Formula  Symmetry  System  Theory  Remark  Theoretical band gap [eV]  measured
B20 RuGe  P213  -0.75% uniaxial strain along [001]  HSE06 hybrid DFT  doubtful  0.57  unstrained RuGe (B20 cubic, P213): band gap = 0.15 eV (ceramic, electrical resistivity)
Zn3SeTe2  Cc  -  HSE03  -  1.97  -
LaPt4CuGa2  C2/m  -  BLYP  -  0.00  -
ordered Na0.25Li0.75O  P-1  P-1-ordered, unlike-pair fraction 44%  HSE06 hybrid DFT  doubtful: the cells may differ in a second way, such as a distortion that only some of them made, so their differences needn't come from the stated change  4.61  -
B2 RhAl  Pm-3m  +2% biaxial strain in the (110) plane  DFT-LDA  -  0.00  -
MgCoNi3O8  R-3m  (11-20) plane strained biaxially by -1.5%  r2SCAN+rVV10  -  0.00  -
Mg2HgZnS4  Cm  cell parameters taken from Cd2HgZnS4  HSE06 hybrid DFT  -  2.21  -
AlInS2  R-3m  -  r2SCAN meta-GGA  -  0.00  -
CrZrN2  C2/m  120° magnetic spiral  HSE06 hybrid DFT  -  0.00  -
KLiCrO4  I-4  -  HSE03  -  4.30  -
C2N2S3  Pnma  4 GPa  GW (G0W0 from PBEsol)  -  4.01  -
Cd3Zn3S2Te4  P3m1  -  r2SCANh  -  0.95  -
C3H3IN2O3  P2_1/m  -  SCAN+rVV10  -  2.83  -
GdOH  R-3m  on the lattice of AcOH  RS-DDH  -  4.41  -
ordered Sn0.1875Ge0.75Si0.0625  R3m  (0001) plane strained biaxially by -1.6%  DFT (PBEsol)  -  0.00  -
BaReF6  R-3m  -  AM05  -  1.50  -